compound & space group & system & observed & theory & remark & result \\
\hline
Zn3HgMg2Te6 & P3m1, No. 156 & - & - & r2SCAN+rVV10 & - & hole conductivity effective mass (directional harmonic mean) 0.283 m_0 \\
V2MgO6 & C2/m, No. 12 & - & formation enthalpy = -2.5353 eV/atom (298 K) & RPA@r2SCAN & doubtful: it includes the strain energy of another functional's geometry & formation energy -2.50 eV atom⁻¹ \\
CuBSSe & I2_12_12_1, No. 24 & - & - & PET-MAD-S 1.6 (machine-learned potential) & - & lowest Γ-point phonon frequency excluding acoustic modes (imaginary reported as negative) 73.78 cm⁻¹; average lattice thermal conductivity at 300 K 6.434 W/m·K; mean phonon thermal conductivity κ_ph at 300 K, excluding phonon-isotope scattering 6.577 W/m·K \\
Lu2S2Te & P-3m1, No. 164 & - & - & DFT (PBEsol) & doubtful: two programs disagree under PBEsol & phonon thermal conductivity along the c-axis at 300 K 2.496 W/m·K \\
PtZr2S4Se2 & P3m1, No. 156 & - & - & DD-PBE0 & - & theoretical direct gap E_g,dir 1.505 eV \\
AuGeBi & P3m1, No. 156 & - & - & PET-OMat-S (machine-learned potential) & doubtful: it relaxed to a cell whose proportions differ from the given one's by over 8% & volume per atom 24.4 Å³ per atom \\
VZnAgO4 & I-4, No. 82 & ε_biax = +1.6% in the (100) plane & - & WC & - & theoretical band gap 2.21 eV \\
InKO2 & P6_3/mmc, No. 194 & - & - & DFT (PBEsol) & - & static k value 10.1 \\
zinc-blende ZnS & - & ε_biax = -2% in the (111) plane & unstrained ZnS (F-43m): volume = 20.51 Å³/atom (diffraction) & PET-MAD-S 1.6 (machine-learned potential) & - & volume per atom 19.0 Å³ per atom \\
Ta2In & I4/mmm & - & - & DFT (PBEsol) & - & volume per atom 18.8 Å³ per atom \\
Zn4Se3Te & R3m & - & - & r2SCAN meta-GGA & - & hole conductivity effective mass (directional harmonic mean) 0.297 m_0 \\
cubic V3Si & - & - & - & r2SCAN meta-GGA & - & DOS near E_F (about ±0.2 eV) 1.453 states/eV per atom \\